antifluorite lithium sulfide, +1.5% shear strain between [110] and [001] by DFT-PBE (remark: without LO-TO splitting) -> highest-frequency Γ mode without LO–TO splitting 376 cm⁻¹ [lab value: unstrained Li2S (Fm-3m): highest zone-centre phonon = 373 cm⁻¹ (powder, Raman spectroscopy)]
C15 YRh2 by MACE-MPA-0 (machine-learned potential) -> volume 18.3 Å^3/atom [lab value: volume = 17.56 Å³/atom (diffraction)]
Na2HI in P4/mmm, tetragonal by MS2 -> electron effective mass m* 0.44 m0
rocksalt barium telluride, -2% biaxial strain in the (110) plane by DFT-PBEsol -> Hill-averaged Poisson ratio 0.279, polycrystalline longitudinal sound velocity 3.354 km/s, transverse wave speed c_T in a polycrystalline solid 1.857 km/s, θ_D from the mean sound velocity 178.7 K
strontium in Fm-3m, cubic by PET-OMAD-S (machine-learned potential) -> compression modulus 12 GPa [lab value: bulk modulus = 12.1 GPa (isothermal, piston-cylinder compression)]
cubic strontium fluoride, -1.5% biaxial strain in the (110) plane by WC -> theoretical energy band gap 7.01 eV
rubidium platinum carbide (Rb2PtC2) in P-3m1, trigonal by HSE06@PBE -> theoretical minimum direct energy gap 1.879 eV
Ti2RhCu intermetallic in P4mm, tetragonal by DFT-PBEsol -> density 7.677 g cm⁻³, nearest-neighbor distance averaged over all atoms 2.570 angstrom, lattice parameter along the a axis 3.112 angstrom, cell parameter along the c axis 5.857 angstrom, mean distance d_avg of the 14 nearest atoms from the Rh site 2.800 angstrom
NbMo in Pm-3m by DFT-PBE -> heat of formation -0.12 eV per atom
epsilon-TiH2 in I4/mmm by RPBE -> volume 7.3 Å^3/atom [lab value: volume = 7.25 Å³/atom (diffraction)]
cubic lithium antimonide by DFT-PBEsol -> electron effective mass m* 0.37 m0
Cr3Si-type Nb3Os by PET-OMat-S (machine-learned potential) -> heat of formation -0.24 eV per atom